DFT (r2SCAN) predicts that Y11RuF36 [P1] has a formation energy of -4.22 eV atom⁻¹.
r²SCANh gives YSc15Mo8O48 [Fmm2] a formation energy of -3.06 eV atom⁻¹.
revTPSS predicts that V2GaC [P6_3/mmc] has a formation energy of -0.61 eV atom⁻¹.
r²SCAN+rVV10 predicts that K2ZnF4 [I4/mmm] has a formation energy of -2.91 eV atom⁻¹.
DFT (r2SCAN) gives MgAu8Sn2 [Immm] a formation energy of -0.16 eV atom⁻¹.
DFT (r2SCAN) gives La4Ge7 [C222_1] a formation energy of -0.83 eV atom⁻¹.
DFT (r2SCAN) gives gamma-PbGe4O9 a formation energy of -1.74 eV atom⁻¹.
HSE06+D3 gives Bi4As2Se3 [P-3m1] a formation energy of -0.22 eV atom⁻¹.
r²SCAN+rVV10 gives CsSnTeSe2 [P-1] a formation energy of -0.74 eV atom⁻¹.
DFT (r2SCAN) predicts that La2Mo2C3 [C2/m] has a formation energy of -0.27 eV atom⁻¹.
DFT (r2SCAN) gives BaBi2O4 [C2/m] a formation energy of -1.83 eV atom⁻¹.
r²SCAN+rVV10 predicts that LiCuIn2Te4 [I-4] has a formation energy of -0.53 eV atom⁻¹.
DFT (r2SCAN) predicts that Cd5TeSe4 [R3m] has a formation energy of -0.71 eV atom⁻¹.
DFT (r2SCAN) predicts that TlAgS [Pnma] has a formation energy of -0.29 eV atom⁻¹. Experimentally, it has a formation enthalpy of -0.2519 eV/atom (298 K, EMF).
r²SCAN+rVV10 predicts that Hg4TeSe3 [I-42m] has a formation energy of -0.21 eV atom⁻¹.
DFT (r2SCAN) gives double perovskite Ca2MgWO6 a formation energy of -3.01 eV atom⁻¹.
DFT (PBEsol) predicts that W2Mo3Si3 [Ibam] has a formation energy of -0.37 eV atom⁻¹.
DFT (r2SCAN) predicts that Ca2CdAs2 [Cmc21] has a formation energy of -1.12 eV atom⁻¹.
r²SCAN+rVV10 predicts that CdCN2 [R-3m] has a formation energy of -0.05 eV atom⁻¹.
DFT (r2SCAN) gives KRh2Ge2 [I4/mmm] a formation energy of -0.50 eV atom⁻¹.
DFT (r2SCAN) predicts that Fe2RhB2 [P4/mbm] has a formation energy of -0.17 eV atom⁻¹.
DFT (r2SCAN) predicts that LiNi5Si3 [P6_3/mcm] has a formation energy of -0.44 eV atom⁻¹.
DFT (r2SCAN) predicts that ZnAs2 [P2_1/c] has a formation energy of -0.22 eV atom⁻¹. When it is measured, the formation enthalpy is -73.61 kJ/mol (emf of a molten-salt cell).
r²SCANh predicts that CaMg8Cd4Zn3S16 [I-4m2] has a formation energy of -1.36 eV atom⁻¹.